DFT results

SevenNet-l3i5 (machine-learned potential) gives TiAl2NbCo8 (space group P3m1) a lowest optical phonon frequency at Γ (imaginary shown as negative) of 61.69 cm^-1. LDA predicts that InScNAs (space group P3m1) has a lowest optical phonon frequency at Γ (imaginary shown as negative) of 85.97 cm^-1. PET-OMat-S+D3(BJ) (machine-learned potential) predicts that Sc2In2GaN5 (space group R3m) has a lowest optical phonon frequency at Γ (imaginary shown as negative) of 74.91 cm^-1. PET-OMAD-S+D3(BJ) (machine-learned potential) gives AlBNP (space group P-6m2) a lowest optical phonon frequency at Γ (imaginary shown as negative) of 74.84 cm^-1. PBEsol gives beta-LiAg (space group Pm-3m) (uniaxial strain ε = -1% along [110]) a lowest optical phonon frequency at Γ (imaginary shown as negative) of 336.0 cm^-1. MACE-MPA-0 (machine-learned potential) predicts that Na2BiPO6 (space group R-3) has a lowest optical phonon frequency at Γ (imaginary shown as negative) of 67.45 cm^-1. LDA predicts that cubic Laves phase HfMo2 has a lowest optical phonon frequency at Γ (imaginary shown as negative) of 141.5 cm^-1. PET-OMat-S (machine-learned potential) gives MoZrN2 (space group P4/mmm) a lowest optical phonon frequency at Γ (imaginary shown as negative) of -163.3 cm^-1. PBEsol gives GaAlBN3 (space group P3m1) (at 10 GPa) a lowest optical phonon frequency at Γ (imaginary shown as negative) of 133.5 cm^-1. PBEsol predicts that TiSiO4 (space group F-43m) has a lowest optical phonon frequency at Γ (imaginary shown as negative) of 18.86 cm^-1. BLYP gives layered LiCoO2 (space group R-3m) (-1.5% biaxial strain in the (11-20) plane, other dimensions held) a lowest optical phonon frequency at Γ (imaginary shown as negative) of 244.5 cm^-1. PBEsol predicts that CaGeCS (space group Pmm2) has a lowest optical phonon frequency at Γ (imaginary shown as negative) of 83.12 cm^-1. PBE predicts that 3C-silicon carbide (space group F-43m) ((111)-plane biaxial strain: +2%, cell clamped out of plane) has a lowest optical phonon frequency at Γ (imaginary shown as negative) of 733.7 cm^-1, an ε∞ (isotropic average) of 7.108, a zero-frequency electronic refractive index (directional average) of 2.666 and a double refraction (ne − no) of -0.034. In experiments on unstrained SiC (F-43m), the electronic permittivity is 6.52. In experiments on unstrained SiC (phase not stated), the size of the birefringence is 0.043 (visible). In experiments on unstrained SiC (β, F-43m), the refractive index is 2.6446 (at 616 nm). optB86b-vdW gives hexagonal close-packed palladium a lowest optical phonon frequency at Γ (imaginary shown as negative) of 65.73 cm^-1. PBEsol predicts that AuAg2Cd (space group Fm-3m) has a lowest optical phonon frequency at Γ (imaginary shown as negative) of 100.1 cm^-1. MACE-MPA-0+D3(BJ) (machine-learned potential) gives InGa2AlSe6 (space group Cm) (remark: doubtful: it relaxed to a cell whose proportions differ from the given one's by over 8%) a lowest optical phonon frequency at Γ (imaginary shown as negative) of 44.31 cm^-1.